- delta′-Ti2N, +1.2% axial strain in the [001] direction: PET-MAD-S 1.6 (machine-learned potential) strain energy 1.335 meV atom⁻¹, σ_uniaxial (tensile > 0) 2.942 GPa
- C4H12F4O2S2Sn2 (space group P-1): r2SCAN+D3(BJ) ΔHf -0.82 eV atom⁻¹
- Au2CdSiS3Se (space group Cm, #8): DFT (r2SCAN) me* 0.45 m0
- Cu2Te (space group P21/c): rVV10 compression modulus 63 GPa
- yttrium silver oxide YAgO2 (space group P6_3/mmc, #194): r2SCAN-L calculated min. direct gap 2.908 eV
- Mn4RhPt intermetallic (space group F-43m, #216): DFT (PBEsol) (remark: not the ground state) ΔHf -0.02 eV atom⁻¹
- Zr3Ir2RhAl3 intermetallic (space group P-62m, #189): DFT (r2SCAN) atomic volume 17.2 Å³ per atom
- triclinic CuWO4, under biaxial strain of +2.4% in the (001) plane: SCAN calculated bandgap 0.00 eV [measured: CuWO4 (P-1): optical gap = 2.3 eV (from a fit that assumes an indirect gap, at room temperature, by optical absorption, on a single crystal)]